DFT results

When B2 ZrCo (Pm-3m) is calculated with PET-OMat (a learned potential that was trained on PBE), at its own relaxed structure and not DFT's, the volume is 16.3 Å³/atom. Measurements on ZrCo (Pm-3m) find a volume of 16.29 Å³/atom (diffraction). When RbSn2Br5 (I4/mcm) is calculated with LAK, the volume is 34.7 Å³/atom. When Na2Mg(CO3)2 (R-3) is calculated with rev-vdW-DF2, the volume is 10.5 Å³/atom. Measurements on it find a volume of 10.54 Å³/atom (diffraction). When CsCl-type TmCd (Pm-3m) is calculated with rev-vdW-DF2, the volume is 24.5 Å³/atom. Experiment gives it a volume of 24.21 Å³/atom (diffraction). We ran r2SCAN+D4 on Zr5Sn3 (P6_3/mcm) and found that its volume is 22.6 Å³/atom. We ran r2SCAN0 on LiEuPSe4 (Ama2) and found that its volume is 26.3 Å³/atom. We ran r2SCANh on 1T-VSe2 (P-3m1) and found that its volume is 22.0 Å³/atom. We ran r2SCAN+D3 on C14 ScFe2 and found that its volume is 14.3 Å³/atom. As measured, ScFe2 (Fd-3m) has a volume of 14.53 Å³/atom (diffraction). We ran r2SCAN0 on CaAl2Si2O7(OH)2·H2O (Cmcm) and found that its volume is 8.7 Å³/atom. As measured, it has a volume of 8.88 Å³/atom (295 K, diffraction). We ran optB86b-vdW on Tm2ZnS4 (Pnma) and found that its volume is 22.9 Å³/atom. Experiment gives it a volume of 23.21 Å³/atom (diffraction). We ran PBEsol on Pd2Al (Pnma) and found that its volume is 14.1 Å³/atom. We ran r2SCAN0 on rubidium tetrachloroaurate (C2/c) and found that its volume is 29.7 Å³/atom. As measured, RbAuCl4 (C2/c) has a volume of 29.33 Å³/atom (diffraction).